Calculated properties

Calculations on the gallium indium nitride Ga4In3N7 (space group R3m) with BEEF-vdW yield a calculated band-gap energy of 0.3 eV.

With r²SCAN, we obtain for Ga2Mg5Bi intermetallic (space group I4/mmm) (+1.6% (001) biaxial strain) an out-of-plane strain ε_⊥ for the (001) orientation of -1.305 %.

Calculations on the cesium chromium telluride CsCrTe2 (space group R3m) (pressurized to 1.5 GPa) with LDA yield a highest spin moment of any atom of 2.768 μB, an E_MCA (positive: easy axis, negative: easy plane) of 0.065 meV per atom, a volumetric magnetocrystalline anisotropy K_mc (positive for easy axis, negative for easy plane) of 0.362 MJ/m³ and an element-resolved orbital moment for the most magnetic element of 0.051 μB.

With r²SCAN, we obtain for HgSiSe (space group P21/m) (remark: doubtful) a refractive index n (λ = 589 nm) of 3.123 and a k at 589 nm of 4.071.

With SevenNet-l3i5+D3(BJ) (machine-learned potential), we obtain for the barium silver lithium selenide BaAgLiSe2 (space group Cmme) an E_form of -1.2 eV atom⁻¹.

Calculations on SmSeF (space group P4/nmm) (cell parameters taken from SmSF) with r²SCAN yield a magnetic moment per atom of 1.7 μB/atom.

With r²SCAN, we obtain for CdMg4Se3Te2 (space group Cm) an effective mass of electrons of 0.19 m_e.

Calculations on chalcopyrite AISe (space group I-42d) (-0.5% (110) biaxial strain) with OFR2 yield an average volume per atom of 27 Å^3/atom. Experiment gives unstrained AgInSe2 (I-42d) a volume of 27.00 Å³/atom (diffraction).

Calculations on Zr6FeBi2 intermetallic (space group P-62m) with PBEsol yield an average volume per atom of 21 Å^3/atom.

Calculations on Y6In2N (space group Fm-3m) with HSE06 (remark: doubtful) yield a density of electronic states g(E) within roughly 0.2 eV on either side of the Fermi level of 0.630 states/eV per atom.

With BEEF-vdW, we obtain for Hg2Zn4SeTe5 (space group P3m1) an average volume per atom of 32 Å^3/atom.

With SCAN, we obtain for TiPd2 intermetallic (space group I4/mmm) a density of electronic states g(E) within roughly 0.2 eV on either side of the Fermi level of 0.653 states/eV per atom and a mean magnitude of the group velocity on the Fermi surface of 3.348 10⁵ m/s.

Calculations on Fe2CoPt3 (space group Cmmm) with PET-OMat-S (machine-learned potential) yield a shear modulus (VRH average) of 89.08 GPa, a Hill Young's modulus E_H of 228.2 GPa, a Hill-averaged Poisson ratio of 0.281, a v_L (polycrystal) of 4.393 km/s, a polycrystalline shear wave velocity of 2.426 km/s and a Debye temperature Θ_D from the average sound velocity of 335.4 K.

With EV93, we obtain for the copper bismuth oxide CuBiO2 (space group P21/m) a calculated band-gap energy of 1.0 eV.

Calculations on WRu8 intermetallic (space group I4/mmm) with r²SCAN yield a density of electronic states g(E) within roughly 0.2 eV on either side of the Fermi level of 1.043 states/eV per atom, a shear modulus (VRH average) of 174.5 GPa, a Hill Young's modulus E_H of 445.3 GPa, an elastic stiffness c11 of 604.4 GPa, an elastic stiffness c12 of 132.7 GPa and an elastic stiffness c13 of 255.6 GPa.

With r²SCAN, we obtain for CsIBr6 (space group C2/m) a closest interatomic contact involving cesium of 3.646 Å.

With GAM, we obtain for the potassium silver thallium selenide KAg2TlSe2 (space group P-3m1) an E_form of -0.4 eV atom⁻¹.

With HSE06, we obtain for Ca2Ag2GaSn3 intermetallic (space group Cm) (pressurized to 0.5 GPa) a calculated band-gap energy of 0.0 eV.

Calculations on Sc2YAlN4 (space group P4mm) with r²SCAN yield a calculated lowest direct bandgap of 0.384 eV.

Calculations on MoCoPt2 intermetallic (space group Pmm2) (parallel spin configuration) with HSE06 yield a magnetic moment per atom of 0.6 μB/atom.

Calculations on Ta5Al (space group C2/m) (at 6 GPa) with PBEsol yield a density of electronic states g(E) within roughly 0.2 eV on either side of the Fermi level of 0.788 states/eV per atom.

Calculations on C14H12O8S4 (space group P-1) with r2SCAN+D3(BJ) yield an average volume per atom of 11 Å^3/atom. Experiment gives it a volume of 11.43 Å³/atom (100 K, diffraction).

With PBEsol, we obtain for La2S2Te (space group Immm) an average volume per atom of 35 Å^3/atom.

Calculations on NbCo4Ru5 (space group P4/mmm) with PBEsol yield a density of electronic states g(E) within roughly 0.2 eV on either side of the Fermi level of 1.386 states/eV per atom, a spin polarization around the Fermi energy of -3.23 % and a highest spin moment of any atom of 0.829 μB.